Simulation summary

## WGe2 (space group I4/mmm), +1% uniaxial strain along [110]
optB88-vdW results
density of states within about 0.2 eV of the Fermi level: 0.322 states/eV per atom
mean Fermi velocity: 4.355 10⁵ m/s
energy relative to the unstrained cell: 1.626 meV/atom
uniaxial stress, positive in tension: 3.143 GPa

## Rb2TlInBr4 (space group P2/m)
r²SCAN results
volume: 39.3 Å³ per atom

## TaRuCoAl (space group P4mm)
PBEsol results
bulk modulus: 224 GPa

## ordered Cd0.25Zn0.75O (space group R3m), (11-20) biaxial strain, ε = -1.6%
HSE06 results
volume: 12.7 Å³ per atom

## MoVIr2 (space group P4/mmm)
PBEsol results
resistivity at 300 K: 15.8 μΩ cm

## ordered AgAlS1.5Se0.5 (space group C2)
M06-SX results
calculated smallest direct gap: 3.123 eV

## OsBiSb (space group Pmn21)
PBEsol results
calculated smallest direct gap: 0.708 eV

## Zn2Cu (space group P4/nmm), (001) biaxial strain, ε = -3.6%
HISS results
lowest optical phonon at the zone centre (negative if imaginary): 80.51 cm⁻¹

## Ga2SiTe (space group I-42d), +2% axial strain in the [001] direction
GLLB-SC results
calculated smallest direct gap: 1.568 eV

## Ag3NbS4 (space group I-43m)
DD-r2SCANH+SOC results
calculated smallest direct gap: 1.990 eV

## CaMg3Bi2N6 (space group P1)
PET-OMat-S (machine-learned potential) results
remark: without LO-TO splitting
top optical phonon: 627 cm⁻¹

## MgAl (space group Cmcm)
LDA results
remark: doubtful
mean Fermi velocity: 9.839 10⁵ m/s

## BeZn3S4 (space group P-43m), +0.8% uniaxial strain along [001]
PBEsol results
volume: 17.9 Å³ per atom

## GaAlNSb (space group R3m)
r2SCAN+SOC results
energy of formation: -0.29 eV per atom

## delafossite PdCoO2 (space group R-3m), +1% axial strain in the [0001] direction
PBEsol results
density of states within about 0.2 eV of the Fermi level: 0.175 states/eV per atom
mean Fermi velocity: 4.937 10⁵ m/s
Drude plasma energy (mean over directions): 3.507 eV
Drude plasma energy (in the basal plane): 4.286 eV
resistivity times mean free path, ρλ (mean over directions): 22.53 10⁻¹⁶ Ω m²
resistivity times mean free path, ρλ (in the basal plane): 15.11 10⁻¹⁶ Ω m²
lab value: PdCoO2 (R-3m): plasma energy 4.13 eV (in the basal plane, at 295 K, from the optical conductivity, on a single crystal); unstrained PdCoO2 (R-3m): plasma energy 4.13 eV (in the basal plane, Drude-Lorentz fit to infrared conductivity)

## scheelite LuNbO4, (001) biaxial strain, ε = +0.5%
HSE06 results
calculated smallest direct gap: 5.438 eV